Simulation summary

Zr4Mo (space group C2/m) by PET-OMAD-S (machine-learned potential) → volume 20 Å³ per atom
TaVPt6 (space group Cmmm, No. 65), +2.4% biaxial strain parallel to (001), zero out-of-plane strain by r2SCAN → calculated band gap 0.0 eV
Nb2VAu9 (space group P-3m1) by MACE-MPA-0 (machine-learned potential) → formation energy 0.2 eV per atom
alpha-PbO2-type GeO2 (space group Pbcn, No. 60), biaxially strained by -0.75% in the (001) plane by r2SCAN → energy relative to the unstrained cell 1.570 meV/atom, mean in-plane stress, positive in tension -3.726 GPa
Zr6InGa2N3 (space group C2/m, No. 12) by HSE06 → density of states within about 0.4 eV of the Fermi level 0.324 states/eV per atom
HfCuIn (space group Immm, No. 71) by r2SCAN+SOC → density of states within about 0.2 eV of the Fermi level 0.675 states/eV per atom
Ga3AlPN3 (space group Pm, No. 6) by r2SCAN → volume 13 Å³ per atom
Na2Rb2SSe (space group P4mm, No. 99) by r2SCAN+rVV10 (remark: doubtful) → hole mass (harmonic mean over directions) 1.498 m_e
Ca2SiGeO6 (space group Fm-3m, No. 225) by r2SCAN+D3(BJ) → formation energy -2.8 eV per atom
Cd2Zn2S3Se (space group Pm, No. 6) by PET-OMat-S (machine-learned potential) (remark: without LO-TO splitting) → highest zone-center phonon frequency 295 cm⁻¹
NiPtSn2 (space group P-3m1, No. 164) by PBEsol → elastic constant C13 95.99 GPa, elastic constant C33 252.8 GPa, elastic constant C44 77.92 GPa, Poisson's ratio (Hill average) 0.331, longitudinal speed of sound in a polycrystal 4.300 km/s, transverse speed of sound in a polycrystal 2.161 km/s
Ba2Zn2Sb2O (space group P63/mmc, No. 194) by r2SCAN → density 5.950 g/cm³, mean distance to the nearest neighbour 2.538 Å, lattice constant a 4.600 Å, lattice constant c 20.25 Å, mean distance from the Ba site to its first shell of neighbours 3.227 Å
Ge3S2Se (space group C2/c, No. 15) by PBEsol → lowest optical phonon at the zone centre (negative if imaginary) -91.50 cm⁻¹
Cd3Al3Sb3S2O (space group Cm) by PBEsol → highest zone-centre vibration of the computed cell 637.1 cm⁻¹, energy of mixing from CdAlSbS and CdAlSbO in the R3m structure 7.659 meV/atom
Fe7CoN2 (space group I4/mmm) by r2SCAN (remark: doubtful: two programs disagree under PBEsol) → density of states within about 0.2 eV of the Fermi level 0.737 states/eV per atom
antiperovskite Ca3NBi (space group Pm-3m, No. 221), pressurized to 0.5 GPa by PBEsol → volume 23 Å³ per atom [expt.: Ca3NBi (Pm-3m) at ambient pressure: volume = 23.36 Å³/atom (diffraction)]